Computed values

formula & symmetry & system & theory & remark & result & measured \\
\hline
Na2ScRuO6 & P4/mmm & P4/mmm order with 67% unlike pairs & rev-vdW-DF2 & - & electronic DOS in a window of about ±0.4 eV centered on the Fermi energy 0.452 states/eV per atom; spin polarisation of the electronic states near the Fermi level 20.58 %; max. atomic spin moment ms 0.318 μB & - \\
RuRh2CoAl4 & R-3m & - & r2SCAN & - & mean atomic volume 12.7 A^3/atom & - \\
HfZrMoTiO8 & P222 & -0.8% uniaxial strain along [010] & r²SCAN+SOC & - & computed electronic band gap 0.64 eV & - \\
VP4 & C2/c & +1.5% biaxial strain in the (100) plane & r2SCAN & - & distance from vanadium to the furthest atom in its first coordination sphere 2.441 Å; εzz (z normal to the (100) plane) -0.696 % & - \\
zircon-type GdVO4 & - & +1.5% biaxial strain in the (100) plane & r2SCAN & - & electron effective mass m* 1.11 mₑ & - \\
wolframite-type InNbO4 & - & - & PET-MAD-S 1.6 (machine-learned potential) & - & mean atomic volume 12.1 A^3/atom & volume 11.96 Å³/atom (diffraction) \\
Nd2MnIr2 & C2/m & - & PET-OMat-S (machine-learned potential) & doubtful & Hill shear modulus 27.80 GPa; Young's modulus (Voigt–Reuss–Hill average) 76.33 GPa; highest Γ-point phonon frequency of the simulation cell 239.1 cm⁻¹; ν (Hill average) 0.373; longitudinal sound speed in the polycrystalline material 3.498 km s⁻¹; isotropic aggregate VS 1.575 km s⁻¹ & - \\
MnIn12 & Im-3 & at 2 GPa & vdW-DF-cx & - & electronic DOS in a window of about ±0.4 eV centered on the Fermi energy 0.510 states/eV per atom; spin polarisation of the electronic states near the Fermi level -18.81 %; max. atomic spin moment ms 3.568 μB & - \\